Relaxed structures from a DFT study of interstitial K in PbSe (Fm-3m)

They can include metastable forms and reference structures, such as a clean host or a free molecule. Learned potentials proposed many of the starting structures, and made any amorphous part.

A periodic cell (KPb27Se27, charge +1), relaxed in r2SCAN+rVV10:
55
Lattice="9.2109 0 -9.2109 0 9.2109 -9.2109 9.2109 9.2109 0" pbc="T T T"
Pb 12.251 12.251 -18.407
Pb 15.378 15.375 -18.401
Se 12.129 12.121 -15.504
Se 15.497 15.518 -15.499
Se 9.214 9.211 -15.354
Pb 9.229 12.253 -15.384
Pb 18.401 15.376 -15.38
K 13.817 13.806 -13.815
Se 9.225 6.159 -12.261
Se 6.16 9.204 -12.261
Pb 9.217 9.208 -12.279
Se 12.266 9.216 -12.265
Se 9.202 12.26 -12.268
Pb 18.405 12.254 -12.251
Pb 9.23 15.38 -12.257
Se 15.503 12.117 -12.128
Se 12.131 15.519 -12.134
Pb 6.401 6.355 -12.025
Pb 12.022 12.048 -12.024
Se 9.211 3.062 -9.209
Pb 9.211 6.143 -9.21
Se 6.16 6.159 -9.199
Se 12.263 6.156 -9.225
Pb 0.003 9.21 -9.211
Se 3.069 9.211 -9.211
Pb 6.142 9.209 -9.205
Se 9.209 9.209 -9.213
Pb 12.277 9.205 -9.215
Se 15.354 9.211 -9.216
Se 6.153 12.259 -9.222
Pb 9.207 12.275 -9.208
Se 12.268 12.26 -9.203
Pb 15.384 12.255 -9.229
Se 9.212 15.353 -9.213
Pb 12.254 15.38 -9.232
Pb 12.021 6.353 -6.403
Pb 6.398 12.044 -6.398
Se 9.201 6.156 -6.16
Pb 3.047 9.213 -6.168
Se 6.159 9.211 -6.159
Se 12.265 9.201 -6.159
Pb 15.374 9.207 -6.165
Se 9.223 12.258 -6.154
Pb 3.12 3.099 -6.09
Se 6.105 3.116 -6.106
Se 3.104 6.098 -6.112
Pb 6.086 6.111 -6.084
Pb 9.207 9.205 -6.144
Se 3.109 3.118 -3.108
Pb 6.091 3.105 -3.119
Pb 3.128 6.113 -3.128
Se 6.108 6.101 -3.102
Se 9.207 9.211 -3.068
Pb 6.165 9.214 -3.049
Pb 12.256 9.209 -3.047

A periodic cell (KPb27Se27, charge +1), relaxed in r2SCAN+rVV10:
55
Lattice="9.2109 0 -9.2109 0 9.2109 -9.2109 9.2109 9.2109 0" pbc="T T T"
Se 9.227 9.258 -15.351
Se 15.354 15.391 -15.358
Pb 9.212 6.213 -15.336
Pb 12.279 9.3 -15.308
Se 12.343 12.387 -15.289
Pb 15.304 12.39 -15.309
Pb 12.318 15.388 -15.299
Se 9.045 6.201 -12.269
Pb 9.262 9.212 -12.274
Se 6.141 9.287 -12.293
Pb 15.321 9.296 -12.278
Se 12.269 9.491 -12.278
Se 9.236 12.313 -12.263
Pb 12.312 12.397 -12.316
Se 15.287 12.383 -12.344
Pb 15.312 15.395 -12.321
Pb 9.174 3.132 -12.247
Se 12.242 15.508 -12.221
K 12.096 6.424 -12.078
Pb 6.462 12.082 -11.955
Pb 9.247 6.187 -9.254
Pb 12.263 9.202 -9.254
Pb 15.361 12.3 -9.261
Pb 9.207 0.015 -9.221
Se 9.188 3.09 -9.199
Pb 12.232 3.126 -9.177
Pb 3.043 6.224 -9.208
Se 6.151 6.199 -9.233
Pb 15.322 6.21 -9.22
Pb 6.119 9.235 -9.232
Se 3.046 9.267 -9.192
Se 9.183 9.25 -9.207
Se 15.326 9.252 -9.234
Se 6.131 12.307 -9.174
Pb 9.2 12.332 -9.21
Se 12.257 12.298 -9.239
Se 9.177 15.382 -9.185
Se 12.265 6.184 -9.025
Pb 11.932 12.067 -6.48
Se 6.364 2.959 -6.363
Pb 6.389 6.459 -6.379
Pb 6.181 0.022 -6.178
Pb 9.256 3.094 -6.166
Se 9.236 6.207 -6.153
Se 2.997 6.372 -6.157
Se 6.163 9.312 -6.182
Se 12.283 9.285 -6.157
Pb 9.219 9.237 -6.126
Se 9.165 12.316 -6.136
Pb 4.629 4.442 -4.655
Pb 9.216 6.227 -3.054
Se 9.185 9.278 -3.067
Pb 3.035 0.084 -3.023
Se 6.184 6.352 -3.01
Se 2.854 3.098 -2.858

A periodic cell (KPb64Se64, charge +1), relaxed in r2SCAN+rVV10:
129
Lattice="-12.2813 0 12.2813 0 12.2813 12.2813 -12.2813 12.2813 0" pbc="T T T"
Pb -0.018 0.004 0.02
Se -3.079 3.073 3.08
Se -6.149 6.139 3.066
Pb -3.071 6.135 3.073
Se -9.207 9.202 3.054
Pb -9.214 12.22 3.119
Se -12.278 12.277 3.08
Pb -12.297 15.368 3.11
Se -6.123 3.069 6.124
Pb -6.075 6.137 6.076
Pb -12.298 6.163 6.137
Se -9.19 6.163 6.1
Pb -15.343 9.207 6.136
Se -12.275 9.223 6.135
Se -6.135 9.213 6.135
Pb -9.212 9.261 6.079
Se -15.35 12.28 6.139
Pb -12.291 12.282 6.142
Se -9.21 12.294 6.148
Pb -15.333 15.345 6.141
Se -3.066 6.138 6.15
Se -12.272 15.345 6.2
Pb -9.216 15.358 6.199
Pb -12.267 18.408 6.169
Pb -8.919 6.45 8.923
Se -9.007 2.884 9.008
Se -12.397 6.278 9.143
Pb -15.374 6.16 9.227
Se -6.097 6.164 9.191
Se -15.352 9.221 9.212
Pb -12.29 9.248 9.226
Se -3.053 9.203 9.207
Se -9.179 9.265 9.18
Pb -6.077 9.261 9.213
Pb -3.118 12.22 9.214
Se -18.402 12.271 9.207
Pb -15.328 12.284 9.203
Se -12.268 12.337 9.205
Pb -9.211 12.341 9.212
Se -6.148 12.295 9.209
Pb -18.352 15.329 9.185
Se -9.192 15.343 9.193
Se -15.285 15.353 9.21
Pb -12.288 15.357 9.211
Pb -6.199 15.359 9.216
Pb -15.28 18.418 9.219
Pb -12.27 21.43 9.216
Se -12.294 18.446 9.275
Pb -10.671 4.491 10.671
Se -15.526 6.142 12.283
Se -18.426 9.211 12.274
Pb -15.347 9.214 12.277
Pb -9.223 9.247 12.292
Se -6.134 9.224 12.275
Se -12.278 9.393 12.28
Se -21.47 12.247 12.298
Pb -18.349 12.212 12.277
Se -15.343 12.292 12.277
Pb -12.264 12.311 12.267
Se -9.205 12.336 12.269
Pb -6.14 12.283 12.291
Se -3.078 12.279 12.278
Se -18.375 15.332 12.301
Se -6.198 15.346 12.272
Pb -15.275 15.361 12.275
Se -12.297 15.417 12.299
Pb -9.208 15.356 12.29
Pb -3.108 15.369 12.298
Pb -18.414 18.444 12.3
Se -15.362 18.43 12.285
Se -9.272 18.445 12.296
Pb -6.165 18.41 12.268
Pb -12.305 18.458 12.309
Pb -9.212 21.431 12.272
Pb -15.338 21.49 12.295
Se -12.281 21.512 12.282
Se -12.43 2.998 12.432
Se -9.14 6.277 12.398
K -12.486 6.358 12.49
Pb -21.176 15.057 12.603
Pb -18.404 9.206 15.347
Se -15.349 9.211 15.35
Pb -6.135 9.207 15.344
Pb -15.348 12.263 15.348
Se -12.277 12.291 15.344
Pb -9.203 12.283 15.329
Pb -6.141 15.345 15.333
Se -15.34 15.351 15.34
Pb -12.275 15.36 15.277
Se -9.21 15.352 15.286
Pb -15.344 18.439 15.346
Pb -9.217 18.418 15.284
Pb -12.294 21.489 15.342
Pb -15.346 24.56 15.346
Pb -9.225 6.159 15.376
Pb -12.276 9.213 15.351
Se -9.211 9.219 15.353
Se -18.419 12.281 15.352
Se -6.139 12.28 15.35
Se -21.465 15.329 15.402
Pb -18.357 15.355 15.406
Se -18.419 18.421 15.36
Se -12.283 18.428 15.365
Se -15.355 21.498 15.355
Se -12.282 6.141 15.529
Pb -15.346 9.206 18.405
Se -12.274 9.209 18.427
Pb -12.277 12.21 18.35
Pb -18.407 12.264 18.406
Se -15.352 12.28 18.419
Se -9.207 12.27 18.402
Se -12.301 15.332 18.377
Pb -9.185 15.328 18.353
Se -18.432 15.352 18.432
Pb -15.407 15.355 18.357
Pb -18.421 18.436 18.422
Se -15.359 18.421 18.42
Pb -21.481 21.478 18.419
Se -18.416 21.495 18.417
Pb -18.41 24.551 18.41
Se -21.481 18.419 18.467
Pb -12.602 15.056 21.177
Se -12.297 12.247 21.471
Se -15.402 15.329 21.465
Pb -21.483 18.445 21.487
Se -18.465 18.42 21.482
Se -21.484 21.442 21.485
Pb -18.416 21.479 21.482
Pb -21.46 24.513 21.462

A periodic cell (KPb27Se27, charge +1), relaxed in r2SCAN+rVV10:
55
Lattice="9.2109 0 -9.2109 0 9.2109 -9.2109 9.2109 9.2109 0" pbc="T T T"
Se 9.184 9.203 -15.373
Se 12.29 12.32 -15.338
Pb 15.275 12.307 -15.308
Pb 12.321 15.317 -15.308
Se 15.291 15.299 -15.338
Se 9.179 6.144 -12.292
Se 6.133 9.213 -12.284
Pb 9.197 9.199 -12.287
Se 12.238 9.201 -12.278
Se 9.2 12.247 -12.284
Pb 12.323 12.307 -12.347
Se 15.299 12.311 -12.326
Se 12.295 15.296 -12.34
Pb 15.294 15.319 -12.338
Pb 12.021 6.357 -12.026
Pb 6.366 12.073 -12.047
Se 9.185 3.059 -9.229
Pb 9.198 6.134 -9.225
Se 6.129 6.151 -9.239
Se 12.236 6.156 -9.214
Se 3.047 9.203 -9.233
Pb 6.13 9.204 -9.224
Se 9.185 9.199 -9.231
Pb 12.263 9.204 -9.222
Se 15.327 9.2 -9.236
Se 6.138 12.25 -9.22
Pb 15.36 12.248 -9.203
Pb 9.192 12.264 -9.228
Se 12.235 12.25 -9.239
Se 9.183 15.342 -9.235
Pb 12.243 15.369 -9.209
Pb 6.389 6.367 -6.401
Pb 11.992 12.039 -6.418
Se 6.272 2.893 -6.309
Se 2.888 6.302 -6.314
Pb 9.171 3.04 -6.185
Se 9.202 6.157 -6.181
Pb 3.036 9.206 -6.175
Se 6.142 9.202 -6.184
Pb 9.195 9.203 -6.158
Se 12.233 9.207 -6.183
Pb 15.355 9.208 -6.172
Se 9.173 12.248 -6.184
Pb 9.209 15.368 -6.178
K 4.569 4.599 -4.636
Pb 6.154 9.199 -3.058
Se 9.185 9.194 -3.096
Pb 12.248 9.207 -3.06
Pb 9.219 12.245 -3.055
Pb 9.182 6.157 -3.049
Se 2.903 2.889 -2.942
Se 6.269 6.29 -2.939
Pb 3.026 3.038 -0.04
Pb 6.158 6.156 -0.027
Pb 9.199 9.2 -0.014

A periodic cell (KPb27Se27, charge +1), relaxed in HSE06:
55
Lattice="9.2109 0 -9.2109 0 9.2109 -9.2109 9.2109 9.2109 0" pbc="T T T"
Se 15.354 15.388 -15.359
Pb 9.219 6.218 -15.339
Se 9.223 9.256 -15.348
Pb 12.278 9.29 -15.309
Se 12.34 12.385 -15.288
Pb 15.294 12.392 -15.3
Pb 12.317 15.387 -15.304
Se 9.026 6.203 -12.272
Pb 9.255 9.214 -12.272
Se 6.142 9.297 -12.285
Pb 15.322 9.287 -12.273
Se 12.268 9.496 -12.276
Se 9.228 12.304 -12.26
Pb 12.318 12.393 -12.323
Se 15.287 12.38 -12.342
Pb 15.307 15.389 -12.321
Pb 9.184 3.131 -12.246
Se 12.229 15.513 -12.22
K 12.088 6.45 -12.074
Pb 6.465 12.08 -11.948
Pb 9.243 6.188 -9.255
Pb 15.369 12.299 -9.251
Pb 9.213 0.016 -9.218
Se 9.193 3.085 -9.201
Pb 12.233 3.126 -9.188
Pb 3.043 6.233 -9.212
Se 6.151 6.204 -9.224
Pb 15.328 6.213 -9.229
Pb 6.126 9.231 -9.224
Pb 12.268 9.207 -9.248
Se 3.05 9.268 -9.193
Se 9.188 9.252 -9.204
Se 15.327 9.25 -9.233
Se 6.136 12.301 -9.18
Pb 9.203 12.331 -9.212
Se 12.254 12.293 -9.231
Se 9.175 15.383 -9.184
Se 12.267 6.19 -9.018
Pb 11.927 12.064 -6.479
Se 6.368 2.95 -6.365
Pb 6.395 6.468 -6.389
Pb 6.181 0.024 -6.179
Pb 9.248 3.088 -6.173
Se 9.224 6.212 -6.158
Se 3.001 6.364 -6.169
Se 6.171 9.299 -6.18
Se 12.277 9.295 -6.152
Pb 9.221 9.234 -6.127
Se 9.172 12.312 -6.141
Pb 4.635 4.442 -4.662
Pb 9.212 6.233 -3.053
Se 9.189 9.276 -3.066
Pb 3.03 0.08 -3.017
Se 6.182 6.354 -3.015
Se 2.86 3.101 -2.862

A periodic cell (KPb27Se27, net moment 1 μB), relaxed in HSE06:
55
Lattice="9.2109 0 -9.2109 0 9.2109 -9.2109 9.2109 9.2109 0" pbc="T T T"
Pb 12.246 12.246 -18.413
Pb 15.386 15.385 -18.406
Se 12.109 12.104 -15.525
Se 15.511 15.534 -15.506
Se 9.206 9.211 -15.354
Pb 9.221 12.245 -15.388
Pb 18.411 15.382 -15.377
K 13.817 13.801 -13.816
Se 9.246 6.159 -12.267
Se 6.17 9.215 -12.25
Pb 9.217 9.205 -12.278
Se 12.274 9.214 -12.268
Pb 18.406 12.248 -12.254
Se 9.188 12.263 -12.264
Pb 9.227 15.385 -12.248
Se 15.521 12.096 -12.113
Se 12.128 15.536 -12.122
Pb 6.421 6.383 -12.001
Pb 12.007 12.037 -12.009
Se 9.208 3.067 -9.214
Se 6.155 6.161 -9.177
Pb 9.214 6.156 -9.209
Se 12.27 6.154 -9.238
Se 3.068 9.211 -9.218
Pb 6.143 9.206 -9.205
Se 9.21 9.215 -9.213
Pb 12.274 9.203 -9.216
Se 15.352 9.215 -9.207
Pb 15.38 12.248 -9.227
Se 6.157 12.262 -9.233
Pb 9.209 12.273 -9.213
Se 12.257 12.255 -9.19
Se 9.214 15.344 -9.209
Pb 12.257 15.382 -9.223
Pb 9.209 18.415 -9.213
Pb 12.01 6.38 -6.415
Pb 6.414 12.035 -6.416
Se 9.186 6.153 -6.153
Pb 3.04 9.206 -6.172
Se 12.251 9.218 -6.173
Pb 15.364 9.204 -6.167
Se 9.233 12.256 -6.165
Pb 3.143 3.121 -6.068
Se 6.097 3.123 -6.098
Se 3.111 6.094 -6.102
Pb 6.083 6.097 -6.08
Se 6.154 9.214 -6.149
Pb 9.206 9.203 -6.148
Se 3.114 3.124 -3.114
Pb 6.072 3.114 -3.14
Pb 3.129 6.097 -3.131
Se 6.099 6.074 -3.112
Se 9.215 9.215 -3.07
Pb 12.255 9.205 -3.059
Pb 6.172 9.198 -3.041

A periodic cell (KPb27Se27, charge +1), relaxed in DD-RSH-CAM:
55
Lattice="9.2109 0 -9.2109 0 9.2109 -9.2109 9.2109 9.2109 0" pbc="T T T"
Se 15.355 15.39 -15.36
Pb 9.217 6.217 -15.338
Se 9.223 9.257 -15.347
Pb 12.28 9.296 -15.309
Se 12.339 12.383 -15.29
Pb 15.299 12.386 -15.307
Pb 12.313 15.391 -15.303
Se 9.031 6.202 -12.274
Pb 9.256 9.215 -12.273
Se 6.141 9.296 -12.288
Pb 15.321 9.292 -12.275
Se 12.269 9.492 -12.276
Se 9.235 12.303 -12.263
Pb 12.313 12.396 -12.319
Se 15.288 12.377 -12.34
Pb 15.306 15.392 -12.318
Pb 9.179 3.132 -12.246
Se 12.232 15.513 -12.222
K 12.09 6.45 -12.076
Pb 6.467 12.084 -11.947
Pb 9.243 6.185 -9.255
Pb 12.268 9.207 -9.25
Pb 15.368 12.3 -9.256
Pb 9.211 0.016 -9.216
Se 9.192 3.083 -9.2
Pb 12.234 3.126 -9.184
Pb 3.045 6.23 -9.21
Se 6.151 6.203 -9.225
Pb 15.326 6.212 -9.228
Pb 6.124 9.231 -9.223
Se 3.05 9.269 -9.192
Se 9.188 9.253 -9.203
Se 15.326 9.251 -9.234
Se 6.132 12.302 -9.175
Pb 9.202 12.331 -9.211
Se 12.257 12.293 -9.238
Se 9.175 15.382 -9.184
Se 12.267 6.189 -9.024
Pb 11.925 12.066 -6.48
Se 6.368 2.947 -6.364
Pb 6.391 6.464 -6.385
Pb 6.18 0.02 -6.178
Pb 9.254 3.09 -6.171
Se 9.225 6.21 -6.158
Se 3.001 6.366 -6.168
Se 6.17 9.303 -6.179
Pb 9.22 9.235 -6.125
Se 12.281 9.293 -6.149
Se 9.166 12.313 -6.137
Pb 4.635 4.436 -4.663
Pb 9.212 6.23 -3.055
Se 9.189 9.277 -3.067
Pb 3.033 0.085 -3.02
Se 6.182 6.356 -3.017
Se 2.861 3.104 -2.863

A periodic cell (KPb27Se27, net moment 1 μB), relaxed in DD-RSH-CAM:
55
Lattice="9.2109 0 -9.2109 0 9.2109 -9.2109 9.2109 9.2109 0" pbc="T T T"
Pb 12.252 12.248 -18.41
Pb 15.386 15.381 -18.402
Se 12.121 12.114 -15.513
Se 15.496 15.525 -15.492
Se 9.207 9.213 -15.353
Pb 9.222 12.249 -15.382
Pb 18.406 15.379 -15.377
Pb 15.365 18.408 -15.373
K 13.817 13.805 -13.815
Se 9.246 6.159 -12.269
Se 6.166 9.216 -12.255
Pb 9.211 9.205 -12.28
Se 12.274 9.218 -12.27
Se 9.199 12.262 -12.266
Pb 18.401 12.254 -12.259
Pb 12.26 18.407 -12.269
Pb 9.231 15.381 -12.249
Se 15.508 12.11 -12.124
Se 12.141 15.524 -12.137
Pb 6.418 6.384 -12.003
Pb 12.014 12.042 -12.015
Se 9.208 3.064 -9.214
Se 6.153 6.159 -9.178
Pb 9.214 6.155 -9.208
Se 12.274 6.151 -9.234
Se 3.069 9.214 -9.216
Pb 6.141 9.204 -9.213
Se 9.209 9.218 -9.213
Pb 12.275 9.201 -9.214
Se 15.352 9.217 -9.207
Se 6.156 12.262 -9.223
Pb 9.209 12.278 -9.212
Se 12.258 12.256 -9.2
Pb 15.374 12.254 -9.231
Se 9.214 15.344 -9.21
Pb 12.257 15.381 -9.23
Pb 9.212 18.412 -9.212
Pb 12.011 6.375 -6.413
Pb 6.407 12.045 -6.406
Pb 3.038 9.206 -6.173
Se 12.256 9.217 -6.168
Se 9.225 12.256 -6.163
Pb 3.126 3.108 -6.087
Se 6.106 3.111 -6.108
Se 3.105 6.103 -6.108
Pb 6.097 6.108 -6.095
Se 9.189 6.151 -6.149
Se 6.154 9.216 -6.149
Pb 9.211 9.2 -6.148
Se 3.105 3.112 -3.106
Pb 6.092 3.096 -3.122
Pb 3.116 6.113 -3.118
Se 6.103 6.08 -3.109
Se 9.214 9.216 -3.071
Pb 6.17 9.201 -3.039
